Computed values

2H-WTe$_2$, 2D form, layer count 1 by rSCAN → electron affinity (EA) 3.63 eV
GaAl$_4$P$_5$ in #160, (11$\bar{2}$0) surface, 7.8 Å thick film by PBE → γ$_{surf}$ 0.85 J/m2
Sb2Se3 in Pnma by PBE+D3(BJ) → orientationally averaged effective hole mass (harmonic average) 0.422 m0
NbW2Si6 in Fmmm, (001) surface, 6.8 Å film by PBE → N(E) within ~0.2 eV of E$_F$ 0.618 states/eV per atom
ReMoO$_6$ in #99, Nb$_{\mathrm{Mo}}$ defect, 1-in-4 replacement by PBEsol → N(E) within ~0.4 eV of E$_F$ 0.166 states/eV per atom
fergusonite LaNbO4 in C2/c, (010) surface, 11.4 Å film by PBEsol → γ$_{surf}$ 1.00 J/m2
ZrO$_2$, (100)-oriented film, ≈7-Å-thick layer by PBEsol → calculated E$_g$^dir 3.565 eV
C15 ZrV$_2$ in #227, Vac$_{\mathrm{V}}^{0}$ defect, 24-atom simulation cell, Zr-rich chemical potentials by PBE (remark: doubtful: it includes the strain energy of another functional's geometry) → E$_{form}$ 1.97 eV
W$_5$Mo in #65, (010) surface, 4.5 Å thick film by PBE → mean distance to the closest neighbouring atom 2.602 Å, extent of the slab's atomic coordinates along the surface normal 2.091 Å, minimum atomic pair distance r$_{min}$ 2.569 Å
GaBS2 in P-6m2, neutral B vacancy, 32-atom cell by PBE0 → calculated widest band gap in the vicinity of the Fermi level 0.456 eV, calculated energy gap between occupied and unoccupied states 0.000 eV, total magnetization of the cell 1 Bohr magnetons, maximum local spin moment 0.241 Bohr magnetons
Ti$_2$VMoN$_2$ in #44, (100) surface, 8.0 Å thick film by PBEsol → N(E) within ~0.2 eV of E$_F$ 0.852 states/eV per atom
Ba$_2$TiSnO$_6$ in #123 by PBE → calculated E$_{gap}$ 2.08 eV
CdZnO$_2$ in #160, (11$\bar{2}$0) surface, 6.9 Å thick film by PBE → electron affinity (EA) 4.82 eV
Zn2GeSiN4 in Pc by HSE06@PBE → calculated widest band gap in the vicinity of the Fermi level 4.114 eV, calculated energy gap between occupied and unoccupied states 4.114 eV
FeTeSe in Pmn21, (100) surface, 3.7 Å film by PBEsol (remark: doubtful) → calculated E$_{gap}$ 0.00 eV
Ga3AlO6 in Cm, Si substituting for Ga (site 3 of 3), 1 in 9 by PET-OMAD-S+D3(BJ) (machine-learned potential) → substitutional energy -1.46 eV
2H-MoTe2 in P63/mmc, neutral Mo vacancy, 24-atom cell, Te-rich by r2SCAN (remark: doubtful: it includes the strain energy of another functional's geometry) → E$_{form}$ 2.55 eV
HfVO$_4$ in #65, Ti$_{\mathrm{Hf}}$ defect, 1-in-4 replacement by PBEsol → cell parameter a 6.496 Å, b-axis length 6.564 Å, lattice parameter c 3.024 Å, average distance from the dopant site to its 6 nearest neighbors 1.959 Å, relative change in mean atomic volume -2.314 %
WMo in #11, (001) surface, 15.6 Å thick film by PBE → work function φ 4.15 eV
TiNbRu$_2$ in #123, (110) surface, 6.6 Å thick film by r2SCAN (remark: doubtful: it includes the strain energy of another functional's geometry) → γ$_{surf}$ 2.44 J/m2
HfSi$_3$O$_8$ in #71 by LAK → orientationally averaged effective hole mass (harmonic average) 1.583 m0
BaBrI, neutral Br vacancy in a sheet, 36-atom cell by PBEsol (remark: doubtful) → ionization energy 3.81 eV
TiNbGe$_2$ in #65, (010) surface, 7.0 Å thick film by PBEsol → N(E) within ~0.2 eV of E$_F$ 0.759 states/eV per atom
Zn$_2$InGa$_3$O$_8$ in #166, Li$_{\mathrm{i}}^{0}$ defect, 28-atom supercell, elemental reference states by revTPSS (remark: doubtful: it includes the strain energy of another functional's geometry) → E$_{form}$ -0.23 eV
W4Ag in I4/mmm, In substituting for Ag, 1 in 5 by PET-OMAD-S (machine-learned potential) → substitutional energy -0.66 eV
MoNi3 in Pmmn, (100) surface, 4.2 Å film by r2SCAN → work function φ 5.06 eV
BAs in #187 by HSE06@PBE → calculated E$_g$^dir 1.080 eV; vs experiment: BAs (zinc blende, F-43m): smallest direct gap 4.12 eV (300 K, spectroscopic ellipsometry)
rutile (TiO$_2$), (100) surface, 6.9 Å thick film by r2SCAN → calculated E$_{gap}$ 2.51 eV; vs experiment: bulk TiO2 (rutile, P42/mnm): band gap 3.0 eV (direct)
tellurobismuthite (Bi$_2$Te$_3$) by r2SCAN+D3(BJ) → CBM effective mass 0.12 m0; vs experiment: electron mass 0.58 m_e (tetradymite, density-of-states)
HfWO$_5$ in #6, N$_{\mathrm{O}}$ defect (site 4 of 5), N doping level: 5% by r2SCAN → cell parameter a 3.918 Å, b-axis length 3.797 Å, lattice parameter c 6.541 Å, average distance from the dopant site to its 3 nearest neighbors 2.071 Å, relative change in mean atomic volume 1.353 %
HfTiN$_2$ in #123, (110) surface, 6.5 Å thick film by r2SCAN → N(E) within ~0.2 eV of E$_F$ 0.418 states/eV per atom
SnGe$_3$ in #186, V$_{\mathrm{Ge}}^{0}$ defect (next to 3 Ge and 1 Sn), 32-atom simulation cell, Ge-rich chemical potentials by PET-OMAD-S (machine-learned potential) → E$_{form}$ 1.69 eV